B₃N₂P in #119, 12 GPa
functional: GFN1-xTB (tight binding)
remark: without LO-TO splitting
highest-frequency Γ mode without LO–TO splitting: 1029 cm-1

BiSCl (bismuth sulfide chloride) in #156
functional: r2SCAN+D3(BJ)
unit-cell edge length a: 4.019 Å
c-axis lattice parameter: 6.037 Å
density: 5.437 g cm⁻³
mean nearest-neighbour (NN) spacing: 2.784 Å
average distance from Cl to its 3 nearest neighbors: 2.919 Å
experimental value: BiSCl (Pnma): density = 6.04 g/cm³ (298 K, X-ray)

Sr2GaSn in Amm2
functional: SevenNet-l3i5 (machine-learned potential)
lowest zone-center optical phonon frequency (negative if imaginary): 60.62 cm-1

NaSrIrH6 in F-43m
functional: DFT-LDA
V/N: 11 Å^3/atom

Ge₂Si in #119, [001]–[110] shear strain: +4.5%
functional: PBEsol on HSE06 bands with spin–orbit coupling
remark: doubtful
one-third of the trace of the electron mobility tensor at room temperature: 479.6 cm² V⁻¹ s⁻¹

Ba₄ClFN₂ in #166
functional: r2SCAN meta-GGA
harmonic average of the effective mass of holes over crystal directions: 2.711 m_0

B₂TiV in #38, 10 GPa
functional: DFT (PBEsol)
V/N: 9 Å^3/atom

rock-salt PbSe in Fm-3m, at 6 GPa
functional: PET-MAD-S 1.6 (machine-learned potential)
V/N: 27 Å^3/atom
experimental value: PbSe (Fm-3m) at ambient pressure: volume = 28.71 Å³/atom (diffraction)

Cr₃MoRu₂ in #166
functional: revTPSS
calculated energy gap: 0.0 eV

Al₃Co₂W in #123
functional: DFT (PBEsol)
near-Fermi-level density of states (DOS, window half-width ≈ 0.2 eV): 0.550 states/eV per atom
isotropic shear modulus μ (Hill approximation): 92.22 GPa
VRH Young's modulus: 239.3 GPa
C11: 381.8 GPa
C12: 73.37 GPa
C13: 165.5 GPa

AgAuZr₂ in #25
functional: vdW-DF-cx
near-Fermi-level density of states (DOS, window half-width ≈ 0.2 eV): 1.032 states/eV per atom
mean Fermi velocity ⟨v_F⟩: 3.385 10⁵ m/s

Mg2HgZn2Te5 in R3m, +6.75% shear strain between [0001] and [11-20]
functional: r2SCAN meta-GGA
calculated minimum direct band gap: 1.018 eV

ordered Ge₀.₁₂₅Si₀.₈₇₅ in #25
functional: PET-OMat-S (machine-learned potential)
V/N: 21 Å^3/atom

AuLaPtZn in #160, in the MgLaPtAu lattice
functional: DFT-LDA
calculated energy gap: 0.0 eV

TaVC2 in Pmmn
functional: r2SCAN meta-GGA
heat of formation: -0.6 eV per atom

Pt3Si2 in P-3m1
functional: PET-OMAD-S (machine-learned potential)
V/N: 16 Å^3/atom

BGaP₂ in #160, +3% (0001) biaxial strain
functional: r2SCAN50
calculated energy gap: 3.6 eV

MgPb3SnS5 in R3m, -2.4% uniaxial strain along [0001]
functional: PET-OMAD-S (machine-learned potential)
lowest zone-center optical phonon frequency (negative if imaginary): 35.37 cm-1

Al₇GaS₁₄Sr₂ in #1
functional: r2SCAN meta-GGA
heat of formation: -1.5 eV per atom

InSn in #12
functional: DFT (PBEsol)
average of the 10 shortest interatomic distances from the Sn site: 3.322 Å

Al₂Co₂Si in #164
functional: DFT (PBEsol)
ab-plane ρ × λ: 8.472 10⁻¹⁶ Ω m²
(ρλ)_c: 14.29 10⁻¹⁶ Ω m²
Voigt-Reuss-Hill Poisson ratio ν_VRH: 0.255
polycrystalline longitudinal sound velocity: 7.645 km s⁻¹
transverse wave speed c_T in a polycrystalline solid: 4.382 km s⁻¹
Debye temperature from elastic wave velocities: 622.1 K

Al₄HfTi₂ in #139
functional: PET-MAD-S 1.6 (machine-learned potential)
isotropic shear modulus μ (Hill approximation): 71.92 GPa
VRH Young's modulus: 176.4 GPa
C11: 203.4 GPa
C12: 89.89 GPa
C13: 63.00 GPa
C33: 148.3 GPa

HgK₂Te in #225
functional: DFT (PBEsol)
lowest zone-center optical phonon frequency (negative if imaginary): 39.07 cm-1
mean electronic dielectric constant ε_∞: 7.029
n_∞ (orientational average): 2.651
Δn (n_e − n_o): 0.000

AgB₂CuS₄ in #82, +2.4% (100) biaxial strain
functional: HSE06 hybrid DFT
V/N: 16 Å^3/atom

Co₃Mo in #194, in the MoRh₃ lattice
functional: HSE12s
near-Fermi-level density of states (DOS, window half-width ≈ 0.2 eV): 0.422 states/eV per atom
spin polarisation of the electronic states near the Fermi level: 13.68 %
largest on-site spin moment: 2.422 Bohr magnetons

ordered Sr₀.₅Ca₀.₅S in #123, +3% (001) biaxial strain
functional: r2SCAN meta-GGA
perpendicular strain ε_⊥ along the (001) normal: -0.943 %

HfIr₉Ti₂ in #164
functional: HSE06 hybrid DFT
remark: doubtful: it includes the strain energy of another functional's geometry
mixing enthalpy with respect to Pm3̄m TiIr₃ and Pm3̄m HfIr₃: 10.86 meV/atom

CdPb₃Se₄Sn₂Te₂ in #5
functional: r2SCAN meta-GGA
average distance from Pb to its 6 nearest neighbors: 3.147 Å
average distance from Cd to its 6 nearest neighbors: 2.982 Å

BiGaO₆W in #149
functional: DFT (PBEsol)
V/N: 13 Å^3/atom

Hg₃Mg₃Se₅Te in #156
functional: HSE06 hybrid DFT
V/N: 29 Å^3/atom

F₄LiRh in #65, +2.4% [010] uniaxial strain
functional: SG4
E_strain: -0.177 meV/atom
uniaxial stress (tension positive): 0.510 GPa

KLiNaSe₄V in #82
functional: DFT (PBEsol)
electron band mass: 1.10 m_0